r2SCAN+rVV10 gives La2Bi12O14(TeO3)4TeSe2 [#42] a volume of 17.2 Å³/atom.
HSE06 gives Zn2Sn2AsP3 [#5] a volume of 23.4 Å³/atom.
r2SCAN+rVV10 predicts that PbSe4 [#19] has a volume of 28.8 Å³/atom.
r2SCAN+rVV10 predicts that Hg3Mo8Se16 [#164] has a volume of 22.3 Å³/atom.
HSE06+D3 gives CuCdAuSiTe4 [#82] a volume of 28.0 Å³/atom.
r2SCAN gives TiVN2 [#166] a volume of 9.3 Å³/atom.
r2SCAN predicts that YTe3 [Cmcm] has a volume of 30.9 Å³/atom.
r2SCAN+rVV10 gives CaSO4 [#31] a volume of 12.6 Å³/atom. In the lab, CaSO4 (Cmcm) shows a volume of 12.71 Å³/atom (diffraction).
r2SCAN gives SbAs3O6 [#161] a volume of 16.1 Å³/atom.
r2SCAN gives Ca3LaV4O12 [#204] a volume of 11.0 Å³/atom.
r2SCAN+U predicts that Cr2O3 [Pbca] has a volume of 9.6 Å³/atom. Experimentally, Cr2O3 (R-3c) has a volume of 9.64 Å³/atom (diffraction).
r2SCAN gives Lu3GaN [#221] a volume of 19.2 Å³/atom.